Computed values

DFT (LDA) run on copper indium oxide in C2/m finished: atomic volume = 13.2 Å^3/atom; vs measured: CuInO2 (R-3m): volume = 13.60 Å³/atom (diffraction)
SG4 run on KO in P-6m2 finished: theoretical bandgap energy = 1.98 eV
TASK run on Ga2IClBr4 in P1 finished: m_h* (harmonic average over directions) = 1.331 m_e
hybrid DFT (HSE06) run on Be3Hg2SSe4 in R3m finished: theoretical bandgap energy = 0.77 eV